Simulation summary

## carbonyl sulphide (R3m), at 2 GPa
HSE06+D3 results
a: 5.821 Å
cell parameter along the c axis: 5.661 Å
ρ_calc: 1.801 g/cm³
nearest-neighbor distance averaged over all atoms: 1.289 Å
minimum first-shell distance around C: 1.161 Å
maximum distance from C to its first-shell neighbors: 1.161 Å
measured: COS (F0_2, R3m) at ambient pressure: a = 6.21, c = 5.87 Å (below 135 K)

## Cu2SiSe3 (Cc), +2.25% biaxial strain parallel to (010)
r²SCAN results
a: 6.827 Å
b: 11.55 Å
cell parameter along the c axis: 6.829 Å
ρ_calc: 5.099 g/cm³
nearest-neighbor distance averaged over all atoms: 2.334 Å
minimum first-shell distance around Si: 2.270 Å
measured: Cu2SiSe3 (Cc): a = 6.669, b = 11.797, c = 6.633 Å (single crystal, single-crystal X-ray diffraction, on the paper's own axes); unstrained Cu2SiSe3 (β, monoclinic, Cc): density = 5.237 g/cm³ (X-ray density)

## Nb3GeO6 (P6322), +1.6% biaxial strain parallel to (0001)
r²SCAN results
a: 5.167 Å
cell parameter along the c axis: 11.71 Å
ρ_calc: 5.490 g/cm³
nearest-neighbor distance averaged over all atoms: 2.135 Å
minimum first-shell distance around O: 2.106 Å
maximum distance from O to its first-shell neighbors: 2.467 Å

## palladium diselenide (Pa-3)
r²SCAN results
a: 6.237 Å
ρ_calc: 7.237 g/cm³
nearest-neighbor distance averaged over all atoms: 2.466 Å
minimum first-shell distance around Se: 2.390 Å
maximum distance from Se to its first-shell neighbors: 2.617 Å
measured: PdSe2 (distorted pyrite-type orthorhombic, Pbca): density = 6.77 g/cm³

## La4GeAsSe2 (P2/m)
GGA-PBEsol results
a: 7.450 Å
b: 4.318 Å
cell parameter along the c axis: 7.474 Å
ρ_calc: 6.312 g/cm³
nearest-neighbor distance averaged over all atoms: 3.030 Å
lattice angle β of the conventional cell: 109.6 deg

## Pd2Zn3 (P-3m1), +3% biaxial strain parallel to (0001)
r²SCAN results
a: 4.350 Å
cell parameter along the c axis: 5.054 Å
ρ_calc: 8.198 g/cm³
nearest-neighbor distance averaged over all atoms: 2.529 Å
minimum first-shell distance around Zn: 2.504 Å
maximum distance from Zn to its first-shell neighbors: 3.072 Å

## α-molybdenum(IV) telluride
r²SCAN+rVV10 results
a: 3.542 Å
cell parameter along the c axis: 14.18 Å
ρ_calc: 7.569 g/cm³
nearest-neighbor distance averaged over all atoms: 2.721 Å
minimum first-shell distance around Mo: 2.721 Å
maximum distance from Mo to its first-shell neighbors: 2.721 Å
measured: a = 3.519, c = 13.964 Å (2H, slightly Te-deficient, MoTe2-x with x 0.01-0.1), density = 7.7 g/cm³

## Hf4SnSe8Te2 (P3m1)
r²SCAN+rVV10 results
a: 3.806 Å
cell parameter along the c axis: 31.76 Å
ρ_calc: 7.166 g/cm³
nearest-neighbor distance averaged over all atoms: 2.704 Å

## LuSeH (P-6m2)
HSE results
a: 3.758 Å
cell parameter along the c axis: 3.845 Å
ρ_calc: 9.001 g/cm³
nearest-neighbor distance averaged over all atoms: 2.413 Å
measured: a = 3.747 Å

## NbWSe5 (P21/m), +2.4% biaxial strain in the (100) plane
r²SCAN+rVV10 results
a: 9.319 Å
b: 3.529 Å
cell parameter along the c axis: 10.50 Å
ρ_calc: 7.068 g/cm³
nearest-neighbor distance averaged over all atoms: 2.515 Å
minimum first-shell distance around W: 2.511 Å

## Cd2SnPbPAs3 (P1), +2% biaxial strain parallel to (001)
GGA-PBEsol results
a: 6.190 Å
b: 6.231 Å
cell parameter along the c axis: 7.333 Å
ρ_calc: 5.893 g/cm³
nearest-neighbor distance averaged over all atoms: 2.596 Å
minimum first-shell distance around Sn: 2.545 Å

## Y4BiSb3 (Cmmm), at 2 GPa
r²SCAN results
a: 8.739 Å
b: 12.35 Å
cell parameter along the c axis: 4.363 Å
ρ_calc: 6.556 g/cm³
nearest-neighbor distance averaged over all atoms: 3.078 Å
minimum first-shell distance around Sb: 3.068 Å

## Co3NiAl2 (Cm)
r²SCAN results
a: 10.56 Å
b: 2.668 Å
cell parameter along the c axis: 5.123 Å
ρ_calc: 6.816 g/cm³
nearest-neighbor distance averaged over all atoms: 2.472 Å
lattice angle β of the conventional cell: 102.2 deg

## Ti2HfS4Se2 (Cm), at 8 GPa
r²SCAN+D3(BJ) results
a: 17.78 Å
b: 3.424 Å
cell parameter along the c axis: 5.422 Å
ρ_calc: 5.638 g/cm³
nearest-neighbor distance averaged over all atoms: 2.425 Å
minimum first-shell distance around Hf: 2.465 Å

## TiMnTe4 (C2/m), at 6 GPa
r²SCAN+rVV10 results
a: 13.62 Å
b: 3.734 Å
cell parameter along the c axis: 6.383 Å
ρ_calc: 7.080 g/cm³
nearest-neighbor distance averaged over all atoms: 2.680 Å
minimum first-shell distance around Ti: 2.706 Å

## ordered RuNi3Si1.5Ge0.5 (Pm), -1% biaxial strain parallel to (100)
r²SCAN results
a: 5.647 Å
b: 3.576 Å
cell parameter along the c axis: 6.886 Å
ρ_calc: 8.492 g/cm³
nearest-neighbor distance averaged over all atoms: 2.290 Å
minimum first-shell distance around Si: 2.208 Å

## Fe10Ga5Sn (Immm)
GGA-PBEsol results
a: 7.226 Å
b: 7.337 Å
cell parameter along the c axis: 7.526 Å
ρ_calc: 8.538 g/cm³
nearest-neighbor distance averaged over all atoms: 2.514 Å

## HfTaSe4 (C2/m)
r²SCAN+rVV10 results
a: 13.96 Å
b: 3.604 Å
cell parameter along the c axis: 6.274 Å
ρ_calc: 7.935 g/cm³
nearest-neighbor distance averaged over all atoms: 2.613 Å
lattice angle β of the conventional cell: 116.5 deg

## Hf3NbC2Si2 (P3m1), +1.5% uniaxial deformation along [1-100]
r²SCAN results
a: 3.278 Å
cell parameter along the c axis: 13.09 Å
ρ_calc: 9.759 g/cm³
nearest-neighbor distance averaged over all atoms: 2.374 Å
minimum first-shell distance around Si: 2.692 Å
maximum distance from Si to its first-shell neighbors: 2.787 Å

## Cd3Hg2ZnTe6 (Cm), -3% biaxial strain parallel to (001)
r²SCAN results
a: 19.37 Å
b: 4.451 Å
cell parameter along the c axis: 9.438 Å
ρ_calc: 6.576 g/cm³
nearest-neighbor distance averaged over all atoms: 2.750 Å
minimum first-shell distance around Zn: 2.640 Å

## Cs2TcF6 (P-3m1)
r²SCAN results
a: 6.241 Å
cell parameter along the c axis: 4.952 Å
ρ_calc: 4.749 g/cm³
nearest-neighbor distance averaged over all atoms: 2.207 Å
measured: a = 6.24, c = 4.98 Å (single crystal, 200 K, single-crystal X-ray diffraction)

## CuAg3Cd2Ge2S4Se4 (C2)
HSE results
a: 8.221 Å
b: 11.62 Å
cell parameter along the c axis: 8.056 Å
ρ_calc: 5.184 g/cm³
nearest-neighbor distance averaged over all atoms: 2.379 Å
lattice angle β of the conventional cell: 90.29 deg

## indium monoantimonide (Cmcm)
r²SCAN results
a: 6.079 Å
b: 6.165 Å
cell parameter along the c axis: 18.42 Å
ρ_calc: 6.831 g/cm³
nearest-neighbor distance averaged over all atoms: 2.968 Å
minimum first-shell distance around In: 3.019 Å
measured: InSb (cubic, F-43m): density = 5.78 g/cm³

## Mn2FeAs (F-43m)
GGA-PBEsol results
a: 5.637 Å
ρ_calc: 8.925 g/cm³
nearest-neighbor distance averaged over all atoms: 2.441 Å
minimum first-shell distance around Fe: 2.441 Å
maximum distance from Fe to its first-shell neighbors: 2.441 Å